Simulation summary

Zr₂N₂O [I4/mmm] was studied in PBEsol, where its static relative permittivity equals 14.9.
CdZnTe₂ [P4̄m2] (-0.5% uniaxial strain parallel to [100]) was studied in PBEsol, where its E_strain equals 0.151 meV per atom and its uniaxial stress (tension positive) equals -0.253 GPa.
LaTiAl₂O₆ [I4̄2m] was studied in PBE, where its calculated density equals 5.441 g/cc, its average nearest-neighbour interatomic distance equals 1.987 Å, its cell parameter a equals 5.223 Å, its cell length c equals 7.533 Å and its avg. NN distance at the Ti site (4 neighbors) equals 2.135 Å.
TaRuCN [Pmm2] (at 4 GPa) was studied in PBEsol, where its D(E) averaged from about 0.2 eV below to about 0.2 eV above E_F equals 0.361 states/eV per atom and its mean Fermi velocity ⟨v_F⟩ equals 2.719 10⁵ m/s.
Ti₂Nb₃Mo₃ [Pmm2] (+2.4% (010) biaxial strain) was studied in PBE, where its D(E) averaged from about 0.2 eV below to about 0.2 eV above E_F equals 1.340 states/eV per atom, its E_strain equals 10.84 meV per atom and its average in-plane normal stress (+ tensile, − compressive) equals 3.710 GPa.
Within PBE, MnFe₃PdNi₃ [P4mm] (remark: doubtful) is found to have a ΔE_f of -0.03 eV/atom.
Within PBEsol, Ga₂AlSb₃ [Imm2] (-1% uniaxial strain parallel to [100]) is found to have an E_strain of 0.776 meV per atom and a uniaxial stress (tension positive) of -0.828 GPa.
Be₃ZnO₄ [Amm2] was studied in PBE+U, where its conduction-band effective mass equals 0.46 mₑ.
Sr₃TiRuO₇ [I4mm] (-4.5% (110) biaxial strain) was studied in PBEsol, where its D(E) averaged from about 0.4 eV below to about 0.4 eV above E_F equals 0.291 states/eV per atom, its near-E_F spin polarization equals 1.05 %, its E_strain equals 52.84 meV per atom and its average in-plane normal stress (+ tensile, − compressive) equals -15.81 GPa.
LaZrNO2 [I212121] (on the lattice of LaTiNO2) was studied in PBEsol, where its conduction-band effective mass equals 0.58 mₑ.
Within TPSS, K₄ZnP₂ [C222₁] is found to have a conduction-band effective mass of 0.26 mₑ.
cesium hexafluorosilicate [Fm3̄m] (+2% axial strain along [111] at fixed cross-section) was studied in r2SCAN+D3(BJ) (remark: without LO-TO splitting), where its ω_max(Γ) equals 720 1/cm. Measurements on unstrained Cs2SiF6 (Fm-3m) find a highest zone-centre phonon of 723 cm⁻¹ (powder, infrared absorption in Nujol mull).